## IrNiF7 [Imma]
r²SCAN+U results
highest magnetic moment on any atom: 1.71 μ_B
saturation magnetic polarisation Js: 0.00 T
energy advantage of parallel spin alignment over the best alternative arrangement: -12 meV per magnetic atom

## CdBiO2Br [P21/m]
vdW-DF3-opt2 results
total magnetic moment per atom: 0.00 Bohr magnetons per atom

## TaLiO2 [R3m]
HSE06 results
calculated minimum vertical gap between the valence and conduction bands: 2.75 eV

## MnCr2V3O6(OH)6 [P1]
r²SCAN results
calculated density: 4.31 g/cm3
signed distance to the hull of all other phases (positive above): 20 meV atom⁻¹
cohesive energy per atom: 4.97 eV atom⁻¹

## VWO4 [C2/m]
r²SCAN results
calculated density: 7.82 g/cm3
signed distance to the hull of all other phases (positive above): -13 meV atom⁻¹
cohesive energy per atom: 6.44 eV atom⁻¹
DOS at EF: 0.19 per eV per atom

## SmKS2 [R-3m]
r²SCAN+rVV10 results
mean atomic volume: 26.6 Å³/atom
observed: volume 26.78 Å³/atom (293 K, diffraction)

## TiP2Se3S3 [P-3]
r²SCAN results
enthalpy of formation: -0.60 eV atom⁻¹

## Ru3ScC [Pm-3m]
r²SCAN results
mean atomic volume: 13.3 Å³/atom

## H6O2LiAlF6 [P-3m1]
r²SCAN+rVV10 results
calculated minimum vertical gap between the valence and conduction bands: 7.71 eV

## Rh2MoO6 [P-31m]
r²SCAN results
calculated density: 7.08 g/cm3
signed distance to the hull of all other phases (positive above): 46 meV atom⁻¹
cohesive energy per atom: 5.11 eV atom⁻¹

## CuFe3KAs4 [P2]
r²SCAN+rVV10 results
remark: the magnetic order is undecided
highest magnetic moment on any atom: 2.83 μ_B
saturation magnetic polarisation Js: 0.18 T
absolute value of the spin polarization at EF: 22 %

## Ir4B5 [C2/m]
PBE results
enthalpy of formation: -0.14 eV atom⁻¹

## Rb2CrI4Br [I4mm], transition: Curie
r²SCAN+U fit to orders, mean field results
MFA Curie temperature from a fit to different magnetic orderings: 6 K

## Sn2Pd2La [P4/nmm]
r²SCAN results
rigidity modulus: 19 GPa
Young's modulus E: 55 GPa

## Ni3Pt [Pnma]
r²SCAN results
highest magnetic moment on any atom: 0.92 μ_B
saturation magnetic polarisation Js: 0.64 T
absolute value of the spin polarization at EF: 57 %
energy advantage of parallel spin alignment over the best alternative arrangement: 80 meV per magnetic atom
observed: Ni0.75Pt0.25 (alloy): saturation moment per atom 0.44 μB

## BeLiP [P4/nmm]
HSE06 results
calculated E_gap: 1.76 eV

## SrBeF4 (strontium fluoroberyllate) [I41/a]
PBE results
total magnetic moment per atom: 0.00 Bohr magnetons per atom

## Na4NiPtP4 [C2/m]
HSE06 results
calculated E_gap: 0.43 eV

## PtNa2As2 [Cmcm]
HSE06 results
calculated E_gap: 0.00 eV

## Rb2LiDyBr6 [Fm-3m]
r²SCAN+rVV10 results
enthalpy of formation: -2.04 eV atom⁻¹

## ScIrGa2 [Cmcm]
r²SCAN results
mean atomic volume: 16.7 Å³/atom

## CoNiSe2 [Pmma]
r²SCAN results
total magnetic moment per atom: 0.19 Bohr magnetons per atom

## TcAg2I6 [R-3]
HSE06+D3 results
calculated E_gap: 1.45 eV

## V3CAs [Cmcm]
r²SCAN results
mean atomic volume: 12.0 Å³/atom
observed: volume 12.21 Å³/atom (diffraction)

## Ti6BAs2 [P-62m]
r²SCAN results
mean atomic volume: 14.8 Å³/atom

## BSF [P-3m1]
rev-vdW-DF2 results
calculated density: 2.45 g/cm3

## Co3FeZr2 [R-3m]
PBE results
total magnetic moment per atom: 0.50 Bohr magnetons per atom

## PdNaKF4 [Pmmm]
r²SCAN+rVV10 results
mean atomic volume: 15.4 Å³/atom

## Au2Tm [Imma]
PBE results
remark: 4f moments left out
total magnetic moment per atom: 0.00 Bohr magnetons per atom

## NbLiN2 [R-3m]
r²SCAN results
calculated density: 5.10 g/cm3
cohesive energy per atom: 5.50 eV atom⁻¹

## OsF4 (osmium tetrafluoride) [Fdd2]
r²SCAN+rVV10 results
remark: the magnetic order is undecided
highest magnetic moment on any atom: 0.92 μ_B
saturation magnetic polarisation Js: 0.37 T
energy advantage of parallel spin alignment over the best alternative arrangement: 0.0 meV per magnetic atom

## Tl3BF6 [P-421m]
r²SCAN results
mean atomic volume: 19.8 Å³/atom